Computed values

1. hexagonal WSi2 (P6_222, No. 180): DFT (LDA) atomic volume 13.1 Å³ per atom; vs measured: WSi2 (I4/mmm): volume 13.48 Å³/atom (diffraction)
2. HgPbS2 (R-3m, No. 166): DFT (LDA) atomic volume 22.2 Å³ per atom
3. In4AsSb3 (Cm, No. 8), pressure: 0.5 GPa: DFT (PBEsol) atomic volume 32.6 Å³ per atom
4. CuSn (R-3m, No. 166): PET-OMAD-S (machine-learned potential) atomic volume 18.2 Å³ per atom; vs measured: CuSn (P63/mmc): volume 19.33 Å³/atom (diffraction)
5. NbZr2N3 (P-3m1, No. 164), biaxially strained by +1.2% in the (11-20) plane: DFT (PBE) atomic volume 11.8 Å³ per atom
6. FeKTe2 (C2/c, No. 15): DFT (PBEsol) atomic volume 30.6 Å³ per atom
7. Cs2CuInBr6 (I4/mmm): DFT (PBE) atomic volume 35.0 Å³ per atom
8. TiHf2O6 (P-3m1, No. 164): DFT (PBEsol) atomic volume 10.2 Å³ per atom
9. zincblende SiC, biaxially strained by -2% in the (001) plane: Tersoff (force field) atomic volume 10.1 Å³ per atom; vs measured: unstrained SiC (F-43m): volume 10.35 Å³/atom (diffraction)
10. Nd2NiO4 (I4/mmm), +2% biaxial strain in the (110) plane: PET-OMat-S (machine-learned potential) atomic volume 14.4 Å³ per atom; vs measured: unstrained Nd2NiO4 (I4/mmm): volume 12.96 Å³/atom (diffraction)
11. body-centered cubic Ag: DFT (PBEsol) atomic volume 16.8 Å³ per atom; vs measured: Ag (Fm-3m): volume 17.06 Å³/atom (diffraction)
12. Ba2SbI (P4/mmm, No. 123), biaxially strained by +2.4% in the (001) plane: DFT (PBE) atomic volume 47.2 Å³ per atom
13. AlGaIn2As4 (R3m, No. 160), -0.75% [0001] uniaxial strain: GFN1-xTB (tight binding) atomic volume 24.5 Å³ per atom
14. MnP2FeO6 (R3, No. 146), biaxially strained by -1.5% in the (0001) plane: MACE-MPA-0 (machine-learned potential) (remark: doubtful: it relaxed to a cell whose proportions differ from the given one's by over 8%) atomic volume 18.6 Å³ per atom
15. ReV3 (P4/mmm, No. 123): rSCAN atomic volume 13.5 Å³ per atom
16. WMo3Te8 (Pmm2), -1% uniaxial strain along [001]: rev-vdW-DF2 atomic volume 25.2 Å³ per atom
17. PbFCl-type SrFCl: PET-OMat-S (machine-learned potential) atomic volume 20.4 Å³ per atom; vs measured: volume 19.74 Å³/atom (diffraction)
18. Ti2Ni2AlP (R3m): DFT (r2SCAN) atomic volume 14.4 Å³ per atom
19. Sn2NiCu2Ag3 (R3m, No. 160), pressure: 4 GPa: DFT (PBEsol) atomic volume 15.4 Å³ per atom
20. SnCdO3 (Cm, No. 8): SevenNet-0 (machine-learned potential) atomic volume 13.0 Å³ per atom
21. Cd5SSe2Te2 (R3m, No. 160), -0.5% [0001] uniaxial strain: SevenNet-0 (machine-learned potential) atomic volume 31.6 Å³ per atom
22. MgSiNSb (P3m1, No. 156), +1% [0001] uniaxial strain: revPBE atomic volume 21.0 Å³ per atom
23. MgGeN2 (R3m, No. 160): PBE+D3 atomic volume 12.1 Å³ per atom
24. GaIn3PSb3 (Pmm2, No. 25): DFT (PBEsol) atomic volume 30.6 Å³ per atom
25. TiZrO2S2 (Cmmm, No. 65): DFT (PBE) atomic volume 15.9 Å³ per atom
26. Al2AgCo (P4/mmm, No. 123): WC atomic volume 13.8 Å³ per atom
27. KNbSe3 (R3m): PET-MAD-S 1.6 (machine-learned potential) atomic volume 27.7 Å³ per atom
28. Na (P63/mmc): PET-MAD-S 1.6 (machine-learned potential) atomic volume 37.8 Å³ per atom; vs measured: volume 37.81 Å³/atom (5 K, diffraction)
29. La2LuAlO6 (P4/mmm): LAK atomic volume 13.4 Å³ per atom
30. MgTe (P6_3/mmc, No. 194), pressure: 8 GPa: PET-OMAD-S (machine-learned potential) atomic volume 26.8 Å³ per atom; vs measured: MgTe (P63mc) at ambient pressure: volume 32.42 Å³/atom (diffraction)
31. Nb2HfPb3O9 (Cmmm, No. 65): DFT (PBE) atomic volume 13.8 Å³ per atom
32. MgCd2ZnS4 (P3m1): PET-OMat-S (machine-learned potential) atomic volume 23.9 Å³ per atom